{"formula": "orthorhombic Ba₂In₅P₅", "sg": "Pnma", "xc": "r²SCAN+rVV10", "density ρ [g cm⁻³]": 5.27, "energy above the convex hull of competing phases [meV atom⁻¹]": -3, "cohesive energy [eV atom⁻¹]": 3.66}
{"formula": "cubic perovskite SrMnO₃", "xc": "DFT (r2SCAN)", "total magnetic moment per atom [μ_B/atom]": 0.00}
{"formula": "InAl2N3", "sg": "Cmc21", "case": "(100) surface", "xc": "DD-RSH-CAM, as a correction to r²SCAN", "DD-RSH-CAM electron affinity [eV]": 2.53, "DD-RSH-CAM ionization potential of the most stable surface [eV]": 6.64}
{"formula": "monoclinic NiAu₂GeO₄", "sg": "P2/m", "xc": "r²SCAN+U", "formation energy [eV atom⁻¹]": -1.08}
{"formula": "orthorhombic FeTi₂O₅", "sg": "Cmcm", "xc": "r²SCAN+U", "total magnetic moment per atom [μ_B/atom]": 0.00}
{"formula": "Sr6NbO8", "sg": "Fm-3m", "xc": "DFT (r2SCAN)", "density ρ [g cm⁻³]": 4.81, "energy above the convex hull of competing phases [meV atom⁻¹]": 65, "cohesive energy [eV atom⁻¹]": 5.62}
{"formula": "rhombohedral Zr₇TiV₁₆O₅₆", "sg": "R3̄", "xc": "DFT (r2SCAN)", "formation energy [eV atom⁻¹]": -2.87}
{"formula": "monoclinic IrS₄", "sg": "P2₁/m", "xc": "r²SCAN+rVV10", "density ρ [g cm⁻³]": 5.22, "energy above the convex hull of competing phases [meV atom⁻¹]": 60, "cohesive energy [eV atom⁻¹]": 4.26}
{"formula": "BiAsSe3", "sg": "Pnma", "xc": "r²SCAN+D4", "compression modulus [GPa]": 26}
{"formula": "Co4Ni15Ge", "sg": "P4/mmm", "xc": "DFT (r2SCAN)", "formation energy [eV atom⁻¹]": -0.03}
{"formula": "orthorhombic Nd₃BiTe₂", "sg": "Cmmm", "xc": "r²SCAN+rVV10", "formation energy [eV atom⁻¹]": -1.55}
{"formula": "InBF4", "sg": "Pnma", "xc": "DFT (r2SCAN)", "formation energy [eV atom⁻¹]": -2.73}
{"formula": "tetragonal PdCu", "sg": "I4₁/amd", "lab value": "PdCu (Pm-3m): band gap 0 eV (metallic, no gap)", "xc": "DFT (r2SCAN)", "calculated band-gap energy [eV]": 0.00}
{"formula": "Sr2HfS4", "sg": "Pbam", "xc": "HSEsol, of the electrons alone, at long wavelengths", "refr. index": 2.310, "birefringence": 0.175}
{"formula": "tetragonal YMnSi", "sg": "P4/nmm", "xc": "r²SCAN+rVV10", "surface energy for the energetically favored orientation and termination [J/m2]": 1.22, "electron work function for the energetically most favorable surface orientation and termination [eV]": 2.81}
{"formula": "orthorhombic TiS₅", "sg": "Cmcm", "xc": "r²SCAN+D4", "total magnetic moment per atom [μ_B/atom]": 0.00}